First-principles data

crystal	space group	system	method	remark	result	measured
2H-WS2	P63/mmc	+2.4% shear strain between [11-20] and [1-100]	HSE06+D3	-	theoretical VBM–CBM gap 1.67 eV	unstrained WS2 (2H, P63/mmc): band gap = 1.35 eV (bulk)
ScCuTe2	#166	-	hybrid DFT (HSE06)	-	theoretical E_g^dir 1.620 eV; Voigt–Reuss–Hill shear modulus 14.39 GPa; E_Hill 39.86 GPa; C11 98.69 GPa; C12 38.27 GPa; C13 38.69 GPa	-
vacancy-ordered double perovskite Cs2PtCl6	-	-0.8% [110] uniaxial strain	DFT-PBEsol	doubtful	conduction-band effective mass 0.82 m_e	-
MoAu8	#139	-	MS0	-	net spin moment 0.28 μB per atom	-
Ge3Cl8	#219	-	HSE06+D3(BJ)	-	theoretical E_g^dir 4.778 eV	-
IrGe4	#152	+1% [11-20] uniaxial strain	DFT (r2SCAN)	-	atomic volume 17.6 Å^3/atom	-
Cd3Zn2Te4Se	#8	-	DFT (r2SCAN)	-	hole eff. mass (directional harmonic avg.) 0.227 m_e	-
Co6NiGe2Si2	#156	-	SevenNet-l3i5 (machine-learned potential)	-	atomic volume 11.9 Å^3/atom	-
KSc2I6	P-31m	-	DFT (r2SCAN)	-	density of states within about 0.2 eV of the Fermi energy 1.235 states/eV per atom	-
paratellurite (TeO2)	-	+1% isotropic strain within the (001) plane	SCAN+rVV10	-	photon energy at which the absorption coefficient reaches 10 μm⁻¹ 3.552 eV; reflectance R at λ = 589 nm 18.47 %; index of refraction at 589 nm 2.507; k (589 nm) 0.000; index of refraction at 193 nm 1.860; k (193 nm) 1.463	unstrained TeO2 (P41212): refractive index = 2.27 (at 633 nm)
MnFe4Co2Pd	#139	-	rVV10	doubtful	magnetocrystalline anisotropy energy E_MCA (positive favors an easy axis) 0.022 meV per atom; E_MCA/V (easy axis positive) 0.288 MJ/m³	-
Sc2InS	#166	-	AM05	-	formation energy per atom -1.19 eV atom⁻¹	-
HfPo	#216	-	DFT (r2SCAN)	-	atomic volume 36.4 Å^3/atom	HfPo (P63/mmc): volume = 23.95 Å³/atom (diffraction)
In4BiAs2	#1	-	PET-OMat-S (machine-learned potential)	-	K_0 30 GPa	-
CMn2	#12	↑↑↓↓ spin order	DFT (r2SCAN)	-	density of states within about 0.4 eV of the Fermi energy 0.516 states/eV per atom; max. atomic spin moment m_s 2.440 Bohr magnetons	-
SnInO4	I-4m2	-2.4% biaxial strain in the (110) plane	PET-OMat-S (machine-learned potential)	-	atomic volume 14.8 Å^3/atom	-